## defect chalcopyrite manganese gallium selenide
HSE06 results
computed least direct gap: 2.76 eV
computed band gap with spin-orbit coupling: 2.70 eV
measured: optical gap = 2.5 eV (at 298 K, from a Tauc plot of absorption, on a single crystal), band gap = 2.67 eV (defective chalcopyrite, single crystal, 0 K, temperature-dependent optical absorption)

## cadmium pyroantimonate (space group Imma, #74)
HSE06 results
computed least direct gap: 2.60 eV
computed band gap with spin-orbit coupling: 2.60 eV

## inverse trirutile WCr₂O₆ (space group P4₂/mnm, #136)
HSE06 results
computed least direct gap: 3.08 eV
computed band gap with spin-orbit coupling: 2.82 eV

## clinopyroxene MgGeO3 (space group C2/c)
HSE06 results
computed least direct gap: 4.69 eV
measured: MgGeO3 (Pbca): optical gap = 5.68 eV (polycrystal, 295 K, diffuse reflectance)

## MoBi₆O₉Cl₆ (space group C2/m, #12)
HSE06 results
computed least direct gap: 3.37 eV
computed band gap with spin-orbit coupling: 3.15 eV

## Ba₈K₄SbAs₃O₄ (space group P1, #1)
HSE06 results
computed least direct gap: 1.85 eV
computed band gap with spin-orbit coupling: 1.77 eV

## NaCs₂AsO₃ (space group P2₁3, #198)
HSE06 results
computed least direct gap: 3.78 eV

## AlMgYSiO₆ (space group Ibca, #73)
HSE06 results
computed least direct gap: 6.41 eV
computed band gap with spin-orbit coupling: 6.34 eV

## Cu15Sc7Ir8O30 (space group C2/m)
HSE06 results
computed least direct gap: 2.81 eV
computed band gap with spin-orbit coupling: 2.76 eV
density: 7.41 g/cm³
energy above competing phases: 47 meV/atom

## magnesium orthotitanate (space group P4₁22, #91)
HSE06 results
computed least direct gap: 5.23 eV

## PS (space group P21/c)
HSE06 results
computed least direct gap: 3.30 eV

## NbInBO₃N (space group P3, #143)
HSE06 results
computed least direct gap: 2.03 eV
computed band gap with spin-orbit coupling: 1.19 eV

## ThB₂O₅ (space group P2₁/c, #14)
HSE06 results
computed least direct gap: 6.68 eV

## Ti₃Nd₂O₉ (space group P-3c1, #165)
HSE06 results
remark: 4f levels left out
computed least direct gap: 3.81 eV

## SnGeO₃ (space group R-3, #148)
r2SCAN results
computed least direct gap: 3.48 eV

## NbGaSr₂O₆ (space group I4/m, #87)
HSE06 results
computed least direct gap: 4.96 eV
computed band gap with spin-orbit coupling: 4.92 eV
measured: band gap = 3.8 eV (powder, diffuse reflectance)

## Mg₃K₄Rb₂Si₃Te₆Se₆ (space group Cmm2, #35)
HSE06 results
computed least direct gap: 2.60 eV
computed band gap with spin-orbit coupling: 2.37 eV

## Li3TlGa2O6 (space group P-31m)
HSE06 results
computed least direct gap: 3.03 eV
computed band gap with spin-orbit coupling: 3.01 eV

## NdTlSe₂ (space group R-3m, #166)
HSE06+D3 results
remark: 4f levels left out
computed least direct gap: 2.39 eV
computed band gap with spin-orbit coupling: 1.42 eV

## Ga₃TeS₂ (space group Cmcm, #63)
HSE06 results
computed least direct gap: 2.73 eV
computed band gap with spin-orbit coupling: 2.64 eV
density: 3.98 g/cm³
energy above competing phases: 16 meV/atom

## barium manganese tantalate (space group P-3m1, #164)
HSE06 results
computed least direct gap: 3.57 eV
computed band gap with spin-orbit coupling: 3.39 eV

## AgCs₄I₃ (space group P4/mmm, #123)
HSE06 results
computed least direct gap: 2.09 eV
computed band gap with spin-orbit coupling: 1.48 eV

## SnMg₂GeN₄ (space group Pmn2₁, #31)
HSE06 results
computed least direct gap: 2.76 eV

## ZrCe₂O₆ (space group C2/c, #15)
HSE06 results
computed least direct gap: 3.59 eV